Computed values

Within PBEsol, B1 SrSe (uniaxial strain ε = -2.4% along [001]) is found to have a static dielectric constant κ of 11.3. Experiment gives unstrained SrSe (Fm-3m) a static permittivity of 8.5.
Within PBE, ordered Sn0.5Si0.5O2 (#65) (+1.5% (001) biaxial strain, out-of-plane dimension fixed) is found to have a static dielectric constant κ of 15.0.
Within PBE, ordered Sc0.5Al0.5N (#12) is found to have a static dielectric constant κ of 22.1.
Within r2SCAN+D3(BJ)-ATM, hexagonal HgO (uniaxial strain ε = +1.5% along [1-100]) is found to have a static dielectric constant κ of 10.1. In experiments on unstrained HgO (Pnma), the static permittivity is 12.6 (298 K, red form, at 100 kHz).
Within PBEsol, SrHF (#216) is found to have a static dielectric constant κ of 8.1.
Within LDA, LaAsO4 (#141) is found to have a static dielectric constant κ of 10.5.
LaScY2O6 (#146) was studied in PBE, where its static dielectric constant κ equals 21.8.
Within PBEsol, half-Heusler LiMgP (uniaxial strain ε = -0.5% along [110]) is found to have a static dielectric constant κ of 11.4.
Within PBEsol, Mg2ZnO3 (#164) (uniaxial strain ε = +1.6% along [0001]) is found to have a static dielectric constant κ of 15.2.
LaYO3 (#156) (external pressure of 7.5 GPa) was studied in PBEsol, where its static dielectric constant κ equals 18.5. Experimentally, LaYO3 (Pnma) has a static permittivity of 29 (film, La2O3 and Y2O3 combined 1:1).
Within r2SCAN, BN (F-43m) (+1.2% uniaxial strain along [110]) is found to have a static dielectric constant κ of 7.0. As measured, unstrained BN (cubic, F-43m) has a static permittivity of 7.1 (300 K, IR reflectivity).
Within LDA, berlinite (AlPO4) (P3121) is found to have a static dielectric constant κ of 4.8. Experiment gives it a static permittivity of 4.62 (berlinite, single crystal, along c, constant stress).